Simulation summary

monoclinic AlBP2 in #12 by DFT-LDA → near-Fermi-level density of states (DOS, window half-width ≈ 0.2 eV) 0.241 states/eV per atom
tetragonal CaNi2As2 (calcium nickel arsenide) in #139 by DFT (PBEsol) → near-Fermi-level density of states (DOS, window half-width ≈ 0.2 eV) 0.485 states/eV per atom, Drude ħω_p (rms average over x, y and z) 4.808 eV, intraband plasma frequency ω_p (E ∥ ab) 4.241 eV, ħω_p,c 5.779 eV, bulk resistivity × MFP, directional mean 12.06 10⁻¹⁶ Ω m², (ρλ)_ab 14.68 10⁻¹⁶ Ω m² [expt.: plasma energy 4.34 eV (single crystal, in the basal plane, 300 K, ab-plane reflectance)]
In4NPAs2 in P-42m, at 0.5 GPa by r2SCAN meta-GGA (remark: doubtful) → near-Fermi-level density of states (DOS, window half-width ≈ 0.2 eV) 0.037 states/eV per atom
trigonal CrPtSe4 (chromium platinum selenide) in #164 by r²SCAN+rVV10 → near-Fermi-level density of states (DOS, window half-width ≈ 0.2 eV) 0.311 states/eV per atom, near-E_F spin polarization 37.12 %, maximum spin magnetic moment on a single atom 3.002 μB
rock-salt LaSb in #225, under biaxial strain of -1% in the (001) plane by DFT (PBEsol) (remark: doubtful) → near-Fermi-level density of states (DOS, window half-width ≈ 0.2 eV) 0.156 states/eV per atom
tetragonal Ti-Ga-Al compound Ti2GaAl in #123, under biaxial strain of +1.5% in the (001) plane by r2SCAN meta-GGA → near-Fermi-level density of states (DOS, window half-width ≈ 0.2 eV) 0.738 states/eV per atom, strain energy E_s 3.790 meV per atom, average in-plane stress (σ_xx + σ_yy)/2 (tensile > 0) 2.810 GPa
LiFeP in P4/nmm, +4.5% uniaxial strain along [110] by DFT-LDA → near-Fermi-level density of states (DOS, window half-width ≈ 0.2 eV) 0.498 states/eV per atom
rhombohedral HSbTe3 in #148 by PBE+D3(BJ) → near-Fermi-level density of states (DOS, window half-width ≈ 0.2 eV) 0.479 states/eV per atom